We ran HSE06@PBE on the (010) face of Al$_4$As$_3$Sb (Cm, No. 8) (6.2 Å thick layer) and found that its calculated direct band gap is 0.879 eV. We ran HSE06@PBE on the (001) surface of LuTaO4 (P2/c) (10.5 Å film) and found that its calculated direct band gap is 5.351 eV. Measurements on MgZnO2 (alloy, P63mc) find a band gap of 4.5 eV (film). We ran r2SCAN meta-GGA on the (010) surface of MgZnO2 (C2/m) (7.5 Å film) and found that its calculated direct band gap is 1.400 eV. When the (11-20) face of ScYAlN$_3$ (P3m1, No. 156) (4.7 Å thick layer) is calculated with DFT (PBE), the calculated direct band gap is 0.662 eV. In experiments on ZnTe (P63mc), the band gap is 2.3 eV (nanostructure, micro-photoluminescence of single nanowires at room temperature). We ran DFT (PBEsol) on the (10-10) face of hexagonal ZnTe (P6$_3$mc, No. 186) (3.7 Å thick layer) and found that its calculated direct band gap is 2.204 eV. When the (100) face of InAl$_2$Sb$_3$ (Imm2, No. 44) (8.9 Å thick layer) is calculated with PBEsol+D3(BJ), the calculated direct band gap is 1.005 eV. We ran r2SCAN meta-GGA on the (10-10) face of Rb$_2$SnF$_6$ (P-3m1, No. 164) (10.7 Å thick layer) and found that its calculated direct band gap is 6.254 eV. When the (100) face of Sc$_5$InN$_6$ (C2/m, No. 12) (9.5 Å thick layer) is calculated with DFT (PBEsol), the calculated direct band gap is 0.823 eV. When ScHgGaO4 (R3m) is calculated with DFT (PBE), the calculated direct band gap is 1.107 eV. We ran SCAN on CsRbH2 (R-3m) and found that its calculated direct band gap is 2.885 eV. When the (001) surface of tetragonal scheelite BiVO4 (I41/a) (5.8 Å film) is calculated with r2SCAN meta-GGA, the calculated direct band gap is 3.015 eV. We ran r2SCAN meta-GGA on the (010) face of GaAlAs$_2$ (Cm, No. 8) (10.0 Å thick layer) and found that its calculated direct band gap is 1.935 eV.